[r2SCAN+D3(BJ)] NaLiCuPS4 (I-4), +0.8% biaxial strain in the (001) plane (remark: without LO-TO splitting): highest-frequency Γ mode without LO–TO splitting = 532 cm-1
[optPBE-vdW] MgPtCuSn (F-43m) (remark: without LO-TO splitting): highest-frequency Γ mode without LO–TO splitting = 230 cm-1
[PET-OMat-S (machine-learned potential)] MgSe5Sn2Zn2 (R3m) (remark: without LO-TO splitting): highest-frequency Γ mode without LO–TO splitting = 242 cm-1
[DFT (LDA)] MgCoSb (F-43m) (remark: without LO-TO splitting): highest-frequency Γ mode without LO–TO splitting = 272 cm-1
[DFT-HSE06] monoclinic O3Y2 (remark: without LO-TO splitting): highest-frequency Γ mode without LO–TO splitting = 617 cm-1 [experiment: O3Y2 (Ia-3): highest zone-centre phonon 592 cm⁻¹ (powder, Raman)]
[DFT-PBEsol] MgZnO2 (I-42d) (remark: without LO-TO splitting): highest-frequency Γ mode without LO–TO splitting = 540 cm-1
[DFT-PBEsol] IrAsTe (P213) (remark: without LO-TO splitting): highest-frequency Γ mode without LO–TO splitting = 247 cm-1
[DFT-PBEsol] Al5PAsSb3 (Imm2), at 3 GPa (remark: without LO-TO splitting): highest-frequency Γ mode without LO–TO splitting = 401 cm-1